MoCoB [Pnma, #62] / LAK / atomic volume 10.4 Å3/atom; vs experiment: volume 10.39 Å³/atom (diffraction)
MgGeO3 [Cm, #8], ε_[100] = -0.5%, uniaxial / PET-OMat-S+D3(BJ) (machine-learned potential) / atomic volume 10.9 Å3/atom; vs experiment: unstrained MgGeO3 (C2/c): volume 10.88 Å³/atom (293 K, diffraction)
SiSn [P63mc], -1% uniaxial strain along [1-100] / DFT-PBEsol / wavenumber of the lowest-lying optical phonon at the Brillouin zone centre (negative if imaginary) 42.31 1/cm
Cd4SSeTe2 [Pm, #6], pressurized to 4 GPa / DFT-PBEsol / atomic volume 28.0 Å3/atom
Ga3B3N4P2 [P3m1], at 4.5 GPa / rev-vdW-DF2 / cell parameter a 2.784 angstrom / unit-cell edge length c 19.73 angstrom / D_calc 4.509 g/cm3 / average nearest-neighbor distance 1.873 angstrom / shortest N nearest-neighbour distance 1.607 angstrom / distance from nitrogen to the furthest atom in its first coordination sphere 1.877 angstrom
Ga3Al5As8 [P3m1, #156], under biaxial strain of -2.4% in the (11-20) plane / DFT-PBE / effective mass of electrons 0.13 m₀
Ge2SSe [R-3m, #166] / RPBE (remark: doubtful: it includes the strain energy of another functional's geometry) / heat of formation -0.15 eV per atom
Sr5Co2CrO10 [Cm, #8] / PBE+U / heat of formation -2.50 eV per atom
SrFeNbO5 [C2/c, #15] / PBE+U / magnetic moment per atom 0.00 μ_B/atom
Al2NP [P-6m2, #187] / DFT (LDA) (remark: doubtful: the cell is unstable against strain in DFT) / C11 168.6 GPa / C12 227.8 GPa / C13 33.50 GPa / C33 53.43 GPa / C44 12.10 GPa
In4Se3S [P-6m2] / PET-MAD-S 1.6+D3(BJ) (machine-learned potential) / Hill shear modulus 15.89 GPa / modulus of elasticity (Hill average) 40.59 GPa / maximum zone-centre vibrational frequency of the computational cell 274.2 1/cm / total energy minus that of the P3m1 configuration in which 17% of pairs are unlike 0.048 meV atom⁻¹
MgZnSe2 [R3m] / DFT-PBEsol / heat of formation -0.92 eV per atom
Cd4SSe2Te [Pm, #6] / PET-MAD-S 1.6 (machine-learned potential) (remark: without LO-TO splitting) / maximum zone-center phonon frequency (no LO-TO splitting) 250 1/cm
SbGaN2 [R3m, #160] / MACE-MPA-0 (machine-learned potential) (remark: without LO-TO splitting) / maximum zone-center phonon frequency (no LO-TO splitting) 475 1/cm
TaMoN2 [P-6] / DFT-PBE / density of states within about 0.4 eV of the Fermi energy 0.522 states/eV per atom
Al5GaSb6 [P31m, #157] / DFT-r2SCAN (remark: doubtful: it includes the strain energy of another functional's geometry) / heat of formation -0.24 eV per atom
MoTi2Al6 [C222] / DFT-r2SCAN / D_calc 4.057 g/cm3 / average nearest-neighbor distance 2.651 angstrom / cell parameter a 4.952 angstrom / unit-cell parameter b 8.483 angstrom / unit-cell edge length c 6.891 angstrom / mean distance between the molybdenum site and the 10 closest atoms 2.754 angstrom
TiReSSe3 [P3m1, #156] / PBE+D3(BJ) / magnetic moment per atom 0.05 μ_B/atom
SnF2Br2 [Cmmm, #65], under biaxial strain of +1.2% in the (010) plane / rVV10 / strain-induced change in total energy 2.705 meV atom⁻¹ / average in-plane stress (tensile positive) 1.239 GPa
Ba2ZrPbO6 [P4/mmm, #123] / vdW-DF-cx / computed minimum direct band gap 1.688 eV
Sr3ZrTi2O9 [P-3m1, #164], under biaxial strain of -1.5% in the (11-20) plane / PET-OMAD-S (machine-learned potential) / atomic volume 12.3 Å3/atom
rutile SnO2, under biaxial strain of -0.8% in the (001) plane / DFT (LDA) / strain-induced change in total energy 1.516 meV atom⁻¹ / average in-plane stress (tensile positive) -2.614 GPa
WVTe4, 2D sheet / PET-OMat-S (machine-learned potential) / in-plane ⟨Y2D⟩ 65.15 N/m
NiF2, 2D sheet / PW91+U / electron affinity 4.14 eV
In6AlBN2P6 [Imm2, #44] / DFT-PBE / cell parameter a 7.725 angstrom / unit-cell parameter b 7.809 angstrom / unit-cell edge length c 11.06 angstrom / D_calc 4.680 g/cm3 / average nearest-neighbor distance 2.179 angstrom / shortest N nearest-neighbour distance 2.197 angstrom
3R graphite (C), starting from the C2/m structure / DFT (LDA) / atomic volume 8.5 Å3/atom; vs experiment: volume 8.74 Å³/atom (diffraction)
GaIn3O6 [R3, #146], fixed ScIn3O6 cell / DFT-PBE / effective mass of electrons 0.13 m₀
SnGe4Si7 [Cm, #8] / DFT-r2SCAN (remark: doubtful: the gap is so narrow that the bands may be inverted) / effective mass of electrons 0.16 m₀
Sc2FeBiO6 [R3, #146] / SevenNet-0 (machine-learned potential) / bulk modulus B0 144 GPa
HgGaSSe, 2D sheet / DFT-r2SCAN (remark: doubtful) / workfunction 6.12 eV
Ag2PbO2 [C2/c, #15], ε_[100] = -1%, uniaxial / WC / strain-induced change in total energy 0.182 meV atom⁻¹ / stress along the uniaxial loading direction (positive for tension) -0.339 GPa
TaW3S8 [Cm], +2% biaxial strain in the (100) plane / PBE+D3(BJ) (remark: doubtful) / density of states within about 0.4 eV of the Fermi energy 0.216 states/eV per atom